DFT results

With PBE+D3(BJ), we obtain for monoclinic selenium disulfide [C2, No. 5] (under biaxial strain of -2% in the (010) plane) (remark: without LO-TO splitting) a highest zone-center phonon of 439 cm-1.

Calculations on cubic HfCoSi [F-43m, No. 216] with PET-OMat-S (machine-learned potential) (remark: without LO-TO splitting) yield a highest zone-center phonon of 256 cm-1.

With DFT (PBE), we obtain for BAlSb2 [P-4m2] (remark: without LO-TO splitting) a highest zone-center phonon of 498 cm-1.

With r2SCAN meta-GGA, we obtain for rhombohedral ordered Mg$_{0.5}$Cd$_{0.5}$Se [R3m, No. 160] (remark: without LO-TO splitting) a highest zone-center phonon of 281 cm-1.

With MACE-MPA-0+D3(BJ) (machine-learned potential), we obtain for HfTiI8 [C2] (remark: without LO-TO splitting) a highest zone-center phonon of 248 cm-1.

With SevenNet-l3i5 (machine-learned potential), we obtain for HfWMo2N4 [C2/m] (remark: without LO-TO splitting) a highest zone-center phonon of 534 cm-1.

With MACE-MPA-0 (machine-learned potential), we obtain for trigonal In$_{4}$Ga$_{3}$AlN$_{8}$ [P3m1, No. 156] (remark: without LO-TO splitting) a highest zone-center phonon of 692 cm-1.

Calculations on orthorhombic SrCaAsCl [Pmmm, No. 47] with PET-OMat-S (machine-learned potential) (remark: without LO-TO splitting) yield a highest zone-center phonon of 221 cm-1.

Calculations on cubic boron nitride [F-43m, No. 216] ([110] axis strained uniaxially by -2.4%) with non-SCC DFTB (tight binding) (remark: without LO-TO splitting) yield a highest zone-center phonon of 974 cm-1. Experiment gives unstrained BN (F-43m) a highest zone-centre phonon of 1054 cm⁻¹.

With PBE+D3(BJ), we obtain for hexagonal ordered W$_{0.5}$Mo$_{0.5}$S$_{2}$ [P-6m2, No. 187] (under 2 GPa) (remark: without LO-TO splitting) a highest zone-center phonon of 472 cm-1.

Calculations on gamma-titanium aluminide [P4/mmm, No. 123] (under biaxial strain of +1.2% in the (100) plane) with DFT-LDA (remark: without LO-TO splitting) yield a highest zone-center phonon of 307 cm-1.

With PET-MAD-S 1.6 (machine-learned potential), we obtain for tetragonal CsTlHBr [P4mm, No. 99] (remark: without LO-TO splitting) a highest zone-center phonon of 822 cm-1.

Calculations on tetragonal CoNiAl$_{2}$ [P4/mmm, No. 123] (under 4.5 GPa) with PET-OMAD-S (machine-learned potential) (remark: without LO-TO splitting) yield a highest zone-center phonon of 391 cm-1.

Calculations on zinc-blende mercury telluride with CHGNet 0.3.0+D3(BJ) (machine-learned potential) (remark: without LO-TO splitting) yield a highest zone-center phonon of 71 cm-1. Experimentally, HgTe (zinc blende, F-43m) has a highest zone-centre phonon of 116 cm⁻¹ (film, 1.5 K, resonant Raman scattering).

Calculations on petedunnite (CaZnSi$_{2}$O$_{6}$) with r2SCAN meta-GGA (remark: without LO-TO splitting) yield a highest zone-center phonon of 1051 cm-1.

With PBE+D4, we obtain for a 2D form of indium monotelluride (remark: without LO-TO splitting) a highest zone-center phonon of 205 cm-1.

Calculations on rock-salt CaSe [Fm-3m] with rev-vdW-DF2 (remark: without LO-TO splitting) yield a highest zone-center phonon of 183 cm-1. In experiments on CaSe (Fm-3m), the highest zone-centre phonon is 168 cm⁻¹ (single crystal, infrared reflection).

With DFT (PBE), we obtain for trigonal ordered Mg$_{0.5}$Zn$_{0.5}$O [P3m1, No. 156] ([1-100] axis strained uniaxially by -1%) (remark: without LO-TO splitting) a highest zone-center phonon of 518 cm-1.

With GFN1-xTB (tight binding), we obtain for B20 cobalt monosilicide (under biaxial strain of -4.5% in the (001) plane) (remark: without LO-TO splitting) a highest zone-center phonon of 505 cm-1. As measured, unstrained CoSi (P213) has a highest zone-centre phonon of 420 cm⁻¹ (single crystal, infrared reflectivity).

Calculations on tetragonal ZrTaC$_{2}$ [P4/mmm, No. 123] ([001]–[110] shear strain: +6.75%) with PET-OMAD-S (machine-learned potential) (remark: without LO-TO splitting) yield a highest zone-center phonon of 650 cm-1.

With SevenNet-l3i5 (machine-learned potential), we obtain for orthorhombic TiCrN$_{2}$ [Pmm2, No. 25] (remark: without LO-TO splitting) a highest zone-center phonon of 669 cm-1.

Calculations on wurtzite magnesium oxide [P6$_{3}$mc, No. 186] ([0001] axis strained uniaxially by +2.4%) with rigid-ion Morse (force field) (remark: without LO-TO splitting) yield a highest zone-center phonon of 612 cm-1. Measurements on unstrained MgO (rocksalt, Fm-3m) find a highest zone-centre phonon of 396 cm⁻¹ (single crystal, 300 K, infrared spectroscopic ellipsometry).

With PBE+rVV10L, we obtain for tetragonal KMgScN$_{2}$ [P-4m2, No. 115] ([001] axis strained uniaxially by +0.8%) (remark: without LO-TO splitting) a highest zone-center phonon of 493 cm-1.

Calculations on monoclinic ordered Sn$_{0.25}$Si$_{0.75}$O$_{2}$ [C2/m, No. 12] with DFT (PBEsol) (remark: without LO-TO splitting) yield a highest zone-center phonon of 869 cm-1.

Calculations on trigonal ordered Cd$_{0.5}$Hg$_{0.5}$Se [P3m1, No. 156] ([1-100] axis strained uniaxially by -1.5%) with DFT (PBE) (remark: without LO-TO splitting) yield a highest zone-center phonon of 169 cm-1.

With DFT (PBEsol), we obtain for rock-salt zinc telluride (remark: without LO-TO splitting) a highest zone-center phonon of 84 cm-1. In the lab, ZnTe (zinc blende, F-43m) shows a highest zone-centre phonon of 177 cm⁻¹ (single crystal, 300 K, off-resonance Raman).

With DFT (PBE), we obtain for rhombohedral Na$_{2}$TaNbO$_{6}$ [R3, No. 146] ((0001) plane strained biaxially by +3%, remaining dimensions unchanged) (remark: without LO-TO splitting) a highest zone-center phonon of 871 cm-1.

Calculations on tetragonal InGa$_{2}$AlAs$_{4}$ [P-4m2, No. 115] ([100] axis strained uniaxially by -2.4%) with GFN1-xTB (tight binding) (remark: without LO-TO splitting) yield a highest zone-center phonon of 338 cm-1.

With DFT-LDA, we obtain for orthorhombic ordered Ge$_{0.5}$Si$_{0.5}$O$_{2}$ [Cmmm, No. 65] (remark: without LO-TO splitting) a highest zone-center phonon of 901 cm-1.

With PBE+D3, we obtain for trigonal MgCdZnO$_{3}$ [P3m1, No. 156] (remark: without LO-TO splitting) a highest zone-center phonon of 588 cm-1.

Calculations on diamond-cubic silicon (under 1.5 GPa) with DFT (PBEsol) (remark: without LO-TO splitting) yield a highest zone-center phonon of 516 cm-1. Measurements on Si (Fd-3m) at ambient pressure find a highest zone-centre phonon of 523 cm⁻¹ (298 K, Raman scattering).

With DFT (PBEsol), we obtain for monoclinic HfZrSi$_{2}$O$_{8}$ [Cm, No. 8] (remark: without LO-TO splitting) a highest zone-center phonon of 935 cm-1. Experimentally, HfZrSi2O8 (alloy, I41/amd) has a highest zone-centre phonon of 1014 cm⁻¹ (Raman spectroscopy).